Computed values

Formula & Symmetry & System & Theory & Result & observed \\
\hline
sylvite (potassium chloride) & - & under an applied pressure of 4 GPa & PBEsol & cell parameter a 5.946 Å; density ρ 2.356 g/cm³; mean nearest-neighbour (NN) spacing 2.973 Å; minimum first-shell distance around K 2.973 Å; longest K bond length in the first coordination shell 2.973 Å; ΔV/V -13.79 % & KCl (Fm-3m) at ambient pressure: a = 6.29 Å (298 K), density 1.99 g/cm³ (300 K) \\
rock-salt YSb & Fm-3m & - & PBEsol & cell parameter a 6.119 Å; density ρ 6.106 g/cm³; mean nearest-neighbour (NN) spacing 3.060 Å; mean bond length at the Sb site for 6-fold coordination 3.060 Å & a = 6.165 Å (diffraction), density 5.97 g/cm³ (298 K) \\